{"formula": "tetragonal InGaAl₂N₄", "sg": "I4̄", "case": "neutral In_Ga, 40-atom host supercell", "xc": "r²SCAN+D3(BJ)", "calculated widest gap near the Fermi level [eV]": 2.529, "calculated gap between filled and empty levels [eV]": 2.529}
{"formula": "(100)-oriented monoclinic WP₂ surface", "sg": "C2/m", "case": "3.7-Å-thick slab", "xc": "PBE", "density of states within about 0.2 eV of the Fermi level [states/eV per atom]": 0.579}
{"formula": "tetragonal LaSiGeTaO₈", "sg": "I4̄m2", "xc": "r²SCAN+D3(BJ)-ATM", "bulk modulus [GPa]": 202}
{"formula": "orthorhombic SnSiO₄", "sg": "C222₁", "case": "N_O (site 1 of 2), sublattice concentration 1/16", "xc": "PBE", "calculated widest gap near the Fermi level [eV]": 1.332, "calculated gap between filled and empty levels [eV]": 1.064}
{"formula": "InGaAlN3", "sg": "P3m1", "case": "neutral Al vacancy (site 1 of 2), 36-atom cell", "xc": "PBE+D3(BJ)", "remark": "doubtful: the moment doesn't fit the electron count, so bands are partly filled on this k-mesh", "calculated gap between filled and empty levels [eV]": 0.000}
{"formula": "Ge3Sn2SiN8", "sg": "Pm", "xc": "HSE06@PBE", "calculated widest gap near the Fermi level [eV]": 2.825, "calculated gap between filled and empty levels [eV]": 2.825}
{"formula": "monoclinic Al₅InGa₂P₂As₆", "sg": "Pm", "xc": "RPBE+D3", "remark": "doubtful: it includes the strain energy of another functional's geometry", "energy of formation [eV/atom]": -0.4}
{"formula": "trigonal InAl₂P₂As", "sg": "P3m1", "case": "Pb_In, sublattice concentration 1/4", "xc": "PBEsol", "remark": "doubtful: the moment doesn't fit the electron count, so bands are partly filled on this k-mesh", "calculated widest gap near the Fermi level [eV]": 0.416, "calculated gap between filled and empty levels [eV]": 0.000}
{"formula": "(100)-oriented orthorhombic K₂S₃ surface", "sg": "Cmc2₁", "case": "14.3-Å-thick slab", "xc": "PBEsol", "ionization energy [eV]": 4.7}
{"formula": "(112̄0)-oriented rhombohedral Al₄BiAs₂Sb surface", "sg": "R3m", "case": "4.3-Å-thick slab", "xc": "PBE+D3", "ionization energy [eV]": 5.0}
{"formula": "VPt3", "sg": "Pm-3m", "case": "W substituting for V, 1 in 8", "xc": "PBE", "lattice constant a [Å]": 3.928, "mean distance from the doped site to its 12 nearest neighbours [Å]": 2.771, "change in volume per atom [%]": 0.670}
{"formula": "tetragonal AuTl₂", "sg": "I4/mcm", "experiment": "a = 7.26, c = 5.6 Å (diffraction)", "xc": "r2SCAN", "lattice constant a [Å]": 7.339, "lattice constant c [Å]": 5.697}
{"formula": "(101̄0)-oriented rhombohedral AlCu surface", "sg": "R3̄m", "case": "6.4-Å-thick slab", "xc": "PET-MAD-S 1.6 (machine-learned potential)", "surface energy [J/m2]": 1.2}
{"formula": "Cs5KTe2H2", "sg": "I4/mmm", "xc": "PBE+D3(BJ)", "bulk modulus [GPa]": 13}
{"formula": "monoclinic GaAl₃PAs₃", "sg": "Pm", "xc": "r2SCAN", "lattice constant a [Å]": 6.527, "lattice constant b [Å]": 3.968, "lattice constant c [Å]": 6.868, "density [g/cm³]": 3.794, "mean distance to the nearest neighbour [Å]": 2.414, "β of the conventional cell [°]": 90.02}
{"formula": "InSn", "sg": "P63/mmc", "xc": "MACE-MPA-0 (machine-learned potential)", "volume [Å³/atom]": 30}
{"formula": "(100)-oriented tetragonal Ca₂Sb surface", "sg": "I4/mmm", "case": "7.1-Å-thick slab", "xc": "PBE", "remark": "doubtful: it includes the strain energy of another functional's geometry", "surface energy [J/m2]": 0.7}
{"formula": "(101)-oriented tetragonal LaMn₂Si₂ surface", "sg": "I4/mmm", "case": "7.4-Å-thick slab", "xc": "PBEsol", "density of states within about 0.2 eV of the Fermi level [states/eV per atom]": 0.840, "spin polarisation near the Fermi level [%]": -6.50, "largest spin moment on one atom [μB]": 2.510}
{"formula": "HfSn", "case": "slab model of the (112̄0) surface, ~8 Å thick", "xc": "LDA", "density of states within about 0.2 eV of the Fermi level [states/eV per atom]": 0.515}
{"formula": "monoclinic Li₂MnFeV₂O₈", "sg": "C2/m", "xc": "MACE-MPA-0 (machine-learned potential)", "transverse speed of sound in a polycrystal [km/s]": 3.284, "elastic Debye temperature [K]": 479.1}
{"formula": "trigonal HfSeTe", "sg": "P3m1", "case": "2D sheet, layer number N = 1", "xc": "PBE", "density of states within about 0.2 eV of the Fermi level [states/eV per atom]": 0.167}
{"formula": "Ga2Se3", "sg": "R-3c", "xc": "PBEsol", "lattice constant a [Å]": 6.491, "lattice constant c [Å]": 17.54, "density [g/cm³]": 5.860, "mean distance to the nearest neighbour [Å]": 2.535, "shortest distance between two atoms [Å]": 2.535}
{"formula": "(010)-oriented monoclinic MgCdZn₂O₄ surface", "sg": "Cm", "case": "8.4-Å-thick slab", "xc": "PBE", "mean distance to the nearest neighbour [Å]": 1.976, "distance between the film's outermost nuclei [Å]": 7.138, "shortest distance between two atoms [Å]": 1.881}
{"formula": "orthorhombic BeBrCl", "sg": "Ima2", "xc": "rev-vdW-DF2", "energy of formation [eV/atom]": -1.4}